zincblende BeSe in No. 216, (001)-plane biaxial strain: -0.5% by LDA -> volume 16.3 Å³ per atom
NbW3 in Immm, at 6 GPa by SevenNet-0 (machine-learned potential) -> volume 16.3 Å³ per atom
Heusler-type Mn3Si, -1.2% uniaxial deformation along [001] by PET-OMat-S (machine-learned potential) -> volume 11.0 Å³ per atom; vs measured: unstrained Mn3Si (Fm-3m): volume 11.67 Å³/atom (diffraction)
rhombohedral ordered Ge0.5Si3.5C in No. 160, at 4 gigapascals by HSE12s -> volume 15.7 Å³ per atom
Heusler MgPd2In by PBEsol -> volume 16.3 Å³ per atom
monoclinic TaNbWC2 in No. 10 by r2SCAN -> volume 12.4 Å³ per atom
rhombohedral In2GeS in No. 166 by PBEsol -> volume 22.1 Å³ per atom
tetragonal Rb2NaZrOF5 in No. 107 by LDA -> volume 15.4 Å³ per atom
tetragonal AgCuIn2Te4 in No. 121, (001)-plane biaxial strain: -2% by N12 -> volume 31.1 Å³ per atom
orthorhombic Hf2PdSi2 in No. 71 by mBEEF -> volume 16.1 Å³ per atom
rhombohedral RbLi2SbBr6 in No. 148 by LDA -> volume 31.3 Å³ per atom
monoclinic Sn2S5 in No. 12 by PET-MAD-S 1.6 (machine-learned potential) -> volume 28.1 Å³ per atom
V3Ru in Fm-3m by PBEsol -> volume 12.9 Å³ per atom
triclinic WSCl4 in No. 2 by rev-vdW-DF2 -> volume 25.6 Å³ per atom; vs measured: volume 26.27 Å³/atom (diffraction)
GaBNP in Pmc21, -3.6% uniaxial strain along [100] by r2SCAN -> volume 11.5 Å³ per atom
LiZnNO4 in I-4 by SevenNet-l3i5+D3(BJ) (machine-learned potential) -> volume 10.7 Å³ per atom
monoclinic SrTa2O6 in No. 12 by PET-OMAD-S (machine-learned potential) -> volume 14.6 Å³ per atom; vs measured: SrTa2O6 (Pnma): volume 13.12 Å³/atom (diffraction)
orthorhombic CdAlAsO in No. 29 by MACE-MPA-0+D3(BJ) (machine-learned potential) -> volume 18.8 Å³ per atom
monoclinic Ba2Ag2Cd2S5 in No. 12 by HISS -> volume 25.1 Å³ per atom
tetragonal KCdCl2Br in No. 123 by PET-MAD-S 1.6 (machine-learned potential) -> volume 29.6 Å³ per atom
Y2Ir2In in Immm, +1.5% biaxial strain in the (100) plane by LDA -> volume 20.8 Å³ per atom
tetragonal LiZn2GaS4 in No. 121 by PBEsol -> volume 19.4 Å³ per atom
orthorhombic TiNi5 in No. 65 by r²SCAN+rVV10 -> volume 11.0 Å³ per atom
L12 TaRh3, -2.4% uniaxial deformation along [001] by LDA -> volume 13.9 Å³ per atom; vs measured: unstrained TaRh3 (Pm-3m): volume 14.38 Å³/atom (diffraction)
orthorhombic Ta5V in No. 65 by SevenNet-l3i5 (machine-learned potential) -> volume 17.6 Å³ per atom
orthorhombic Ti3TaNi2 in No. 42 by HSEsol -> volume 14.3 Å³ per atom
C40 VSi2 in No. 180 by r²SCAN-L -> volume 12.6 Å³ per atom; vs measured: volume 12.82 Å³/atom (diffraction)
orthorhombic Cu2SiSe3 in No. 44, at 0.5 gigapascals by r2SCAN -> volume 20.6 Å³ per atom
rhombohedral LaNi2Ge in No. 166 by PET-OMat-S (machine-learned potential) -> volume 18.2 Å³ per atom
triclinic Sn2SiGeSe8 in No. 2 by BEEF-vdW -> volume 27.3 Å³ per atom
Cd3SnSe4 in I-42m by r²SCAN+SOC -> volume 31.0 Å³ per atom
hexagonal NaGeAs in No. 186 by r2SCAN -> volume 23.3 Å³ per atom